{"formula": "AlBP2", "sg": "R3m", "case": "+0.8% uniaxial deformation along [0001]", "xc": "PBEsol on HSE06 bands + SOC", "remark": "doubtful", "isotropically averaged electron mobility μe at room temperature [cm²/(V s)]": 425.8, "electron mobility along the stress direction at room temperature [cm²/(V s)]": 575.5, "orientation-averaged mobility of holes at room temperature [cm²/(V s)]": 267.4, "μp (∥ stress, 300 K) [cm²/(V s)]": 81.85, "300 K mobility of holes averaged over directions perpendicular to the stress [cm²/(V s)]": 360.1}
{"formula": "antifluorite potassium telluride", "case": "under 4.5 GPa pressure", "xc": "PBE+D4", "computed minimum direct energy gap [eV]": 2.856}
{"formula": "ordered Cd0.5Zn0.5Te", "sg": "P3m1", "case": "with the lattice vectors of HgZnTe2", "xc": "LDA", "directionally averaged hole effective mass (harmonic mean) [m_0]": 0.178}
{"formula": "AlB2-type scandium diboride", "measured": "Young's modulus 480 GPa (experiment quoted from Levchenko et al.)", "xc": "PET-OMAD-S (machine-learned potential)", "shear modulus (VRH average) [GPa]": 181.2, "Young's modulus (Voigt–Reuss–Hill average) [GPa]": 405.7, "C11 [GPa]": 472.1, "C12 [GPa]": 53.68, "C13 [GPa]": 60.23, "C33 [GPa]": 328.7}
{"formula": "TlCl (thallium chloride)", "sg": "Fm-3m", "measured": "TlCl (Pm-3m): smallest direct gap 3.42 eV", "xc": "WC", "computed minimum direct energy gap [eV]": 2.109}
{"formula": "brucite (MgH2O2)", "case": "uniaxially strained by +1% along [11-20], zero transverse strain", "xc": "PET-OMat-S+D3(BJ) (machine-learned potential)", "elastic strain energy [meV atom⁻¹]": 0.379, "tension-positive uniaxial stress [GPa]": 1.565}
{"formula": "KBiS2", "sg": "R-3m", "measured": "band gap 1.55 eV (powder, diffuse reflectance)", "xc": "PBEsol", "computed Eg [eV]": 1.4}
{"formula": "ZB gallium arsenide", "case": "+1.5% shear, axes [110] and [001]", "measured": "unstrained GaAs (zincblende, F-43m): hole mass 0.47 m_e (300 K)", "xc": "mBJ+SOC", "directionally averaged hole effective mass (harmonic mean) [m_0]": 0.178}
{"formula": "2H-tin disulfide", "sg": "P-3m1", "case": "(0001)-plane biaxial strain: -1%", "measured": "unstrained SnS2 (CdI2 type (C6), P-3m1): smallest direct gap 2.88 eV (direct transition, optical absorption)", "xc": "HSE06", "computed minimum direct energy gap [eV]": 2.672}
{"formula": "Sc2InYN4", "sg": "Cmmm", "xc": "AM05", "computed minimum direct energy gap [eV]": 0.692}
{"formula": "ScAuO2", "sg": "P63/mmc", "xc": "PBEsol", "directionally averaged hole effective mass (harmonic mean) [m_0]": 0.600}
{"formula": "BaCd", "sg": "R-3m", "xc": "PBEsol", "bulk modulus K [GPa]": 24}
{"formula": "B2 W0.5Mo0.5", "xc": "PBE", "D(E) averaged from about 0.2 eV below to about 0.2 eV above EF [states/eV per atom]": 0.514, "Fermi velocity averaged over the Fermi surface [10⁵ m/s]": 6.428, "intraband plasma frequency ωp (isotropic average) [eV]": 7.637, "(ρλ)_avg over directions [10⁻¹⁶ Ω m²]": 6.979}
{"formula": "Ta2AlB6", "sg": "R-3m", "xc": "PET-OMAD-S (machine-learned potential)", "θD from the mean sound velocity [K]": 660.0}
{"formula": "ordered Mg0.5Zn0.5O", "sg": "P-4m2", "case": "(100)-plane biaxial strain: -0.8%", "xc": "PW91", "electron band mass [m_0]": 0.26}
{"formula": "rock salt barium telluride", "sg": "Fm-3m", "case": "+2% biaxial (110) strain at constant perpendicular cell length", "xc": "GW (G0W0@PBE)", "computed Eg [eV]": 2.5}